When a (203) slab of tetragonal Sr₁₁P₆O₂ (space group P4̄m2) is calculated with r2SCAN (remark: may be polar), the surface energy σ is 0.8 J m-2.
When monoclinic Sn₂WO₅ (space group P2₁/c) is calculated with r2SCAN+rVV10, the ρ_calc is 6.36 g cm⁻³, the E_hull (compound itself excluded from the hull) is 29 meV atom⁻¹ and the energy of cohesion is 5.59 eV atom⁻¹.
We ran r2SCAN on monoclinic Be₂GaSi₂N₅ (space group Cc) and found that its magnetic moment is 0.0 μ_B/atom.
When orthorhombic TiCoGe₂ (space group Pbam) is calculated with r2SCAN (remark: the magnetic order is undecided), the magnetic moment is 0.0 μ_B/atom.
When triclinic ScMoO₃ (space group P1̄) is calculated with HSE06, the average volume per atom is 12 Å³/atom.
When tetragonal Na₆SbP (space group I4₁/amd) is calculated with HSE06, the computed min. direct gap is 1.14 eV, the computed Eg (with SOC) is 1.04 eV, the ρ_calc is 2.57 g cm⁻³ and the E_hull (compound itself excluded from the hull) is 42 meV atom⁻¹.
We ran r2SCAN on rhombohedral Ag₃Nb₄O₁₂ (space group R3) and found that its ρ_calc is 6.20 g cm⁻³, its E_hull (compound itself excluded from the hull) is 30 meV atom⁻¹, its energy of cohesion is 5.76 eV atom⁻¹ and its Fermi-level density of states is 0.37 per eV per atom.
We ran HSE06 on rhombohedral GeSi₇ (space group R3̄m) and found that its computed Eg is 1.1 eV.
When CsRbS4 (space group I-42d) is calculated with derived from HSE06, and from the study of self-trapping (r2SCAN+rVV10, with the carrier's self-interaction removed), with any spin-orbit correction, the computed band gap (including any spin-orbit correction) minus the self-trapped hole level depth is 1.41 eV.
When InAlN2 (space group Pna21) is calculated with r2SCAN+rVV10, the ρ_calc is 5.57 g cm⁻³, the E_hull (compound itself excluded from the hull) is 10 meV atom⁻¹ and the energy of cohesion is 4.90 eV atom⁻¹.
We ran r2SCAN on a (110) slab of orthorhombic Ca₉Y₂O₁₂ (space group Cmcm) and found that its surface energy σ is 1.4 J m-2.
We ran a search for hops corrected in HSE06 (with a learned potential, which alone relaxed some or all structures) on GdGaTiO5 (space group Pbam) (ion: O, by: vacancy, directions: 1) (remark: here with no correction for the supercell's size) and found that its O vacancy migration barrier along the lowest-energy path (HSE06) is 1.86 eV.
We ran r2SCAN+rVV10 on monoclinic ThSb₃N (space group P2₁/m) and found that its K0 is 68 GPa.
When cubic MgRh₂S₄ (space group Fd3̄m) is calculated with r2SCAN+rVV10, the formation energy per atom is -0.9 eV atom⁻¹.
When hexagonal dysprosium oxide is calculated with r2SCAN, harmonic, the r2SCAN-calculated lowest optical vibrational frequency at Γ (minus sign for imaginary modes) is 107 cm^-1, the frequency of the top phonon branch at Γ at the r2SCAN level, ignoring LO-TO splitting is 515 cm^-1, the r2SCAN frequency of the softest cell-doubling mode (imaginary shown as negative) is 63 cm^-1, the r²SCAN minimum phonon frequency (negative if imaginary, otherwise set to 0) is 0 cm^-1, the ω_max (r2SCAN) is 631 cm^-1 and the mean vibrational frequency from the r²SCAN functional is 302 cm^-1. In the lab, Dy2O3 (Ia-3) shows a highest zone-centre phonon of 589 cm⁻¹ (powder, Raman).
When cubic BaPd₈Bi₂₄ (space group Pm3̄) is calculated with r2SCAN+rVV10, the formation energy per atom is -0.2 eV atom⁻¹.
We ran the study of adsorption in HSE06+D4 (starting from r2SCAN's structures) on a (010) slab of orthorhombic VRh₆Zn₅ (space group Cmmm) and found that its HSE06-D4 Ead of H is -0.74 eV, its E_ads of CO (HSE06+D4) is -2.10 eV and its difference in adsorption energies (H minus CO) at the HSE06-D4 level is 1.36 eV.
We ran r2SCAN on cubic Ru₃Ge₄As₃ (space group Im3̄m) and found that its magnetic moment is 0.0 μ_B/atom.
When Ni20Pt9 (space group P-3) is calculated with r2SCAN (remark: the magnetic order is undecided), the magnetic moment is 0.6 μ_B/atom.
We ran r2SCAN on orthorhombic Fe₂PN₃ (space group Cmc2₁) and found that its computed min. direct gap is 0.76 eV.
When tetragonal Pd₂TlH (space group I4̄m2) is calculated with r2SCAN+rVV10, the average volume per atom is 14 Å³/atom.
When orthorhombic Zn₃Ga₈O₃N₈HF (space group Cmc2₁) is calculated with HSE06+D3, the computed min. direct gap is 2.48 eV, the computed Eg (with SOC) is 2.48 eV, the ρ_calc is 5.76 g cm⁻³ and the E_hull (compound itself excluded from the hull) is 22 meV atom⁻¹.
When tetragonal ZnGa₂GeN₄ (space group P4̄2m) is calculated with r2SCAN, the average volume per atom is 11 Å³/atom.
We ran r2SCAN on Rb3Ti8O8N4 (space group P21/m) and found that its shear modulus G is 52 GPa and its Young's modulus (Y) is 139 GPa.
When a Sb atom occupying a Te lattice site (SbTe) in orthorhombic LiZn₂InTe₄ (space group P222₁) is calculated with r2SCAN+rVV10, against HSE06's band edges, the acceptor charge transition level referenced to the VBM is 0.91 eV, the energy separation between the deepest defect level and the nearest band edge is 0.91 eV, the peak position of the acceptor luminescence band is 0.61 eV and the defect capture barrier Eb (classical) is 0.25 eV.
We ran G0W0 with spin-orbit coupling on tetragonal double perovskite barium yttrium tantalate and found that its computed Eg is 5.5 eV. As measured, Ba2YTaO6 (Fm-3m) has a band gap of 4.6 eV (powder, diffuse reflectance).
When orthorhombic Ni₁₆Ge₁₅Te (space group Amm2) is calculated with r2SCAN, the formation energy per atom is -0.2 eV atom⁻¹.
We ran HSE06 with spin-orbit coupling where it matters, at 300 K on monoclinic Be₄ZrN₄ (space group C2/c) and found that its valence-band DOS effective mass md* from HSE06 is 0.87 m₀.
When monoclinic Hf₁₀AuC₈S₃ (space group C2/m) is calculated with r2SCAN, the formation energy per atom is -1.2 eV atom⁻¹.
We ran HSE06 on triclinic RbSr₄GdAg₆(AsO₄)₆ (space group P1̄) and found that its computed Eg is 3.2 eV.
We ran HSE06 on Sr3LaAsSe3 (space group I-43m) and found that its computed min. direct gap is 1.83 eV and its computed Eg (with SOC) is 1.73 eV.
We ran r2SCAN on tetragonal KNi₁₆Be₁₂HgSe₄ (space group P4/mmm) and found that its average volume per atom is 12 Å³/atom.